At the DFT (PBE) level, BAl3N4 (P3m1) shows a mh* (harmonic average over directions) of 0.761 m_e.
At the DFT (PBE) level, Ca6SnO8 (Fm-3m) shows a mh* (harmonic average over directions) of 1.081 m_e.
At the DFT (PBE) level, BaPbSn2O6 (P4/mmm) (remark: doubtful) shows a mh* (harmonic average over directions) of 1.514 m_e.
According to r2SCAN meta-GGA, Sn5Ge3O8 (Imm2) has a mh* (harmonic average over directions) of 1.652 m_e.
According to DFT (PBE), matlockite-type bismuth(III) oxyiodide has a mh* (harmonic average over directions) of 0.618 m_e.
At the r2SCAN+rVV10 level, MoSSe (P-6m2) (-0.5% uniaxial strain along [11-20]) shows a mh* (harmonic average over directions) of 0.759 m_e.
At the DFT (PBEsol) level, γ-TaNO (under uniaxial strain of -0.8% in the [001] direction) shows a mh* (harmonic average over directions) of 1.047 m_e, an energy difference ΔE with respect to the unstrained lattice of 0.795 meV per atom and a uniaxial normal stress (compression negative) of -2.233 GPa.
At the DFT (PBEsol) level, SnSi4Ge5 (I-4) (-0.5% uniaxial strain along [001]) shows a mh* (harmonic average over directions) of 0.161 m_e, an energy difference ΔE with respect to the unstrained lattice of 0.181 meV per atom and a uniaxial normal stress (compression negative) of -0.482 GPa.
At the DFT (PBE) level, Cd6SeSTe4 (P3) (+1.2% uniaxial strain along [1-100]) shows a mh* (harmonic average over directions) of 0.166 m_e.
At the DFT (PBEsol) level, BeCd2ZnSe4 (Pmm2) shows a mh* (harmonic average over directions) of 0.232 m_e.
According to WC, BaSnZr2O6 (Pmm2) (remark: doubtful) has a mh* (harmonic average over directions) of 2.348 m_e.
According to PBE+D3, InGa2AlO6 (R3) (under biaxial strain of -1.5% in the (0001) plane) (remark: doubtful) has a mh* (harmonic average over directions) of 2.354 m_e.
According to r2SCAN meta-GGA, ordered Si0.5Ge2.5N4 (Cc) (under biaxial strain of -2.4% in the (001) plane) (remark: doubtful) has a mh* (harmonic average over directions) of 1.795 m_e.
According to DFT (PBEsol), LaSnAlTiO6 (F-43m) (remark: doubtful) has a mh* (harmonic average over directions) of 0.832 m_e.
At the DFT (PBE) level, In2ScAlO6 (Cm) (-2% uniaxial strain along [100]) (remark: doubtful) shows a mh* (harmonic average over directions) of 2.748 m_e.
According to DFT (PBE), SnSi5C6 (Cm) (under uniaxial strain of +1.5% in the [001] direction, other dimensions fixed) has a mh* (harmonic average over directions) of 0.688 m_e, an energy difference ΔE with respect to the unstrained lattice of 3.490 meV per atom and a uniaxial normal stress (compression negative) of 6.703 GPa.
According to DFT (PBE), KLiTa2O6 (R3) has a mh* (harmonic average over directions) of 1.658 m_e.
At the DFT (PBEsol) level, Al6PAs2Sb3 (P3m1) shows a mh* (harmonic average over directions) of 0.256 m_e, a shear modulus (VRH average) of 33.64 GPa, a VRH Young's modulus of 85.60 GPa, an elastic modulus C11 of 112.6 GPa and an elastic modulus C12 of 39.08 GPa.
At the DFT (PBE) level, alpha-aluminum(III) oxide (remark: doubtful) shows a mh* (harmonic average over directions) of 1.239 m_e.
According to DFT (PBE), Cu2Al2Se3Te (C2) (under uniaxial strain of -0.8% in the [100] direction) has a mh* (harmonic average over directions) of 0.302 m_e, an energy difference ΔE with respect to the unstrained lattice of 0.309 meV per atom and a uniaxial normal stress (compression negative) of -0.490 GPa.
At the PBE+D3(BJ) level, β-InSe (P63/mmc) shows a mh* (harmonic average over directions) of 0.129 m_e, a shear modulus (VRH average) of 14.69 GPa, a VRH Young's modulus of 37.48 GPa, an elastic modulus C11 of 64.06 GPa and an elastic modulus C12 of 21.34 GPa. As measured, InSe (3-layer polytype, R3m) has a hole mass of 0.73 m_e (in the basal plane, photoluminescence of acceptor levels).
According to r2SCAN+rVV10, LiNbO3 (C2/m) (+0.5% uniaxial strain along [010]) (remark: doubtful) has a mh* (harmonic average over directions) of 1.472 m_e.
According to DFT (PBEsol), Na4BN2Cl (P4/mmm) (with the lattice vectors of Ag4BN2Cl) (remark: doubtful) has a mh* (harmonic average over directions) of 2.516 m_e.
At the DFT (PBE) level, NbNO (I41md) (at 4 GPa) shows a mh* (harmonic average over directions) of 0.484 m_e.